| Formula | Space group | System | Theory | Remark | Result | observed |
|---|---|---|---|---|---|---|
| hexagonal Co4C2AsCl | P-6m2, no. 187 | under 2 GPa | DFT (PBEsol) | - | density of states N(E) averaged over approximately EF ± 0.2 eV 0.471 states/eV per atom | - |
| trigonal AgNiSb2 | P-3m1, no. 164 | - | DFT (r2SCAN) | - | density of states N(E) averaged over approximately EF ± 0.2 eV 0.350 states/eV per atom; average Fermi velocity 7.398 10⁵ m/s | - |
| tetragonal Zr2Ni | I4/mcm, no. 140 | under 1.5 GPa | RPBE | - | calculated bandgap 0.0 eV | Zr2Ni (I4/mcm) at ambient pressure: band gap = 0 eV (a metal, no gap) |
| orthorhombic GeHf3O8 | Cmcm, no. 63 | - | DFT (PBE) | - | density 8.514 g/cm^3; mean NN distance 1.995 angstrom; cell parameter a 6.327 angstrom; cell parameter along the b axis 13.44 angstrom; unit-cell parameter c 6.752 angstrom | - |
| trigonal In8Se5S3 | P3m1, no. 156 | +2.25% [1-100]/[11-20] shear strain | PBE+rVV10L | - | calculated Eg^dir 0.415 eV | - |
| cubic palladium hydride (PdH) | Fm-3m, no. 225 | (001)-plane biaxial strain: +1.6% | MACE-MPA-0 (machine-learned potential) | - | E(ε) − E(0) 0.736 meV atom⁻¹; mean in-plane stress (negative in compression) 0.792 GPa | - |
| Mg2PCl | P3m1 | - | PBE+D3+SOC | - | CBM effective mass 0.25 m_0 | - |
| zinc-blende gallium nitride | - | (110)-plane biaxial strain: -2.4% | GFN1-xTB (tight binding) | - | E(ε) − E(0) 9.677 meV atom⁻¹; mean in-plane stress (negative in compression) -5.150 GPa | - |
| rhombohedral aluminum oxide (Al2O3) | R-3, no. 148 | -1% strain applied along the [0001] axis | rigid-ion Morse (force field) | - | volume 9 Å³ per atom | unstrained Al2O3 (R-3c): volume = 8.47 Å³/atom (diffraction) |
| tetragonal LiCuIn2Se4 | I-4, no. 82 | - | DFT (LDA) | - | lowest zone-centre optic mode frequency (negative when imaginary) 53.77 cm⁻¹ | - |
| rhombohedral InAlO3 | R3c, no. 161 | +2% strain applied along the [1-100] axis | SCAN | - | calculated Eg^dir 2.972 eV | - |
| monoclinic Tl2V4O9 | C2/m, no. 12 | - | PBE+U | - | magnetic moment per atom 0.3 μB/atom | - |
| cubic PdIn | Pm-3m, no. 221 | - | DFT (PBEsol) | - | mean NN distance 2.813 angstrom; cell parameter a 3.248 angstrom; average distance from the In site to its 8 nearest neighbors 2.813 angstrom | a = 3.243 Å |
| orthorhombic Na2ZnSi2O6 | Fdd2, no. 43 | +2.25% strain applied along the [010] axis | DFT (PBE) | doubtful: the differences between the cells may be largely numerical noise or rounding | CBM effective mass 0.47 m_0 | - |
| orthorhombic Zn3SSe2 | Cmc2_1, no. 36 | (100)-plane biaxial strain: -1.5% | MACE-MPA-0 (machine-learned potential) | - | volume 22 Å³ per atom | - |
| ScInN2 | Cm | - | PET-OMAD-S (machine-learned potential) | - | lowest zone-centre optic mode frequency (negative when imaginary) 114.0 cm⁻¹ | - |